Calculated properties

compound, space group, case, functional, remark, result, measured
CaPt2P2, I4/mmm, -, PET-OMat-S (machine-learned potential), -, atomic volume 17 Å^3/atom, -
ordered Sn0.125Si0.875C, Cm, -, GGA-PBEsol, -, distance from tin to the closest atom in its first coordination shell 2.084 angstrom; maximum first-shell bond length around tin 2.130 angstrom, -
ZrBr4 (zirconium(IV) bromide), P2/c, under biaxial strain of -1.5% in the (001) plane, r2SCAN+D3(BJ), doubtful, harmonic mean of the directional hole effective masses 1.244 m_e, -
SnSSe, -, 2D sheet, GGA-PBE, without LO-TO splitting, top zone-centre optical mode 315 cm⁻¹, -
RuCoNi2Si8, R3m, at 2 GPa, GGA-PBEsol, -, lattice constant a 3.790 angstrom; c-axis lattice parameter 37.96 angstrom; crystal density 5.297 g cm⁻³; average distance from each atom to its closest neighbor 2.304 angstrom; distance from ruthenium to the closest atom in its first coordination shell 2.367 angstrom; maximum first-shell bond length around ruthenium 2.494 angstrom, -
SrCaZr2O6, Fm-3m, -, GGA-PBEsol, -, VRH Poisson's ratio 0.268; longitudinal wave velocity of the polycrystalline aggregate 7.699 km s⁻¹; S-wave velocity of the polycrystalline material 4.336 km s⁻¹; θD from the mean sound velocity 597.0 K, -
ZnCdGaAl3O8, R3m, -, r²SCAN, -, harmonic mean of the directional hole effective masses 1.090 m_e, -
SnCdS2, -, "2D sheet, in the SnCdSe2 lattice", GGA-PBEsol, -, harmonic mean of the directional hole effective masses 0.607 m_e, -
Mg5S2Se2Te, I-4m2, -, PBE+D3(BJ), -, computed lowest direct bandgap 2.002 eV, -
HfZrNbN3, Imm2, under biaxial strain of +1.5% in the (100) plane, SevenNet-0 (machine-learned potential), -, strain energy per atom 5.913 meV per atom; ⟨σ∥⟩ (tension positive) 5.355 GPa, -
Rb4PtPdC4, P-3m1, -1.5% biaxial strain in the (0001) plane, GGA-PBEsol, -, lowest zone-center optical phonon frequency (negative if imaginary) 38.89 cm⁻¹, -
L11 PtPd, -, -, MS2, -, atomic volume 15 Å^3/atom, -
Li5HfP3, C2/c, -, PET-OMat-S (machine-learned potential), -, ΔHf -0.8 eV/atom, -
ordered Al0.25Ga0.75P, P-43m, -, PET-OMAD-S (machine-learned potential), -, atomic volume 20 Å^3/atom, -
SrZrO2S, P4/mmm, -, DFT-LDA, -, atomic volume 17 Å^3/atom, -
omega-phase columbium, -, -, GGA-PBEsol, -, atomic volume 18 Å^3/atom, Nb (Im-3m): volume = 18.56 Å³/atom (diffraction)
ordered Hf0.5Zr0.5O2, -, 2D sheet, r²SCAN, -, ionization energy 8.2 eV, -
ordered Ge0.5Sn0.5C, R3m, "uniaxial ε_[0001] = +2.4%, ε⊥ = 0", PET-OMat-S (machine-learned potential), -, strain energy per atom 7.181 meV per atom; uniaxial normal stress (compression negative) 6.275 GPa, -
Ti3S2Se2Te2, C2/m, -, rev-vdW-DF2, -, density of states within about 0.2 eV of the Fermi energy 0.368 states/eV per atom, -
WReSSe3, P3m1, pressure: 2 GPa, PBE+D3(BJ), -, atomic volume 18 Å^3/atom, -
HfAgTeSe, R3m, pressure: 8 GPa, DFT-LDA, -, density of states within about 0.2 eV of the Fermi energy 0.502 states/eV per atom; mean magnitude of the group velocity on the Fermi surface 4.999 10⁵ m/s, -
FeCl2 (iron dichloride), C2/m, -, rVV10, not the ground state, magnetization M 0.0 Bohr magnetons per atom, "FeCl2 (R-3m): saturation moment per atom = 1.467 μB (single crystal, in a saturating field, 4.2 K, saturation magnetisation above the metamagnetic transition)"
ordered MoSe0.25S1.75, Cm, -, PBE+D3(BJ), -, distance from selenium to the closest atom in its first coordination shell 2.520 angstrom; maximum first-shell bond length around selenium 2.522 angstrom, -
MgCd2CoO4, Cm, "uniaxial ε_[001] = -4.5%, ε⊥ = 0", GGA-PBEsol, -, average distance from each atom to its closest neighbor 1.992 angstrom; distance from cadmium to the closest atom in its first coordination shell 2.120 angstrom; maximum first-shell bond length around cadmium 2.217 angstrom, -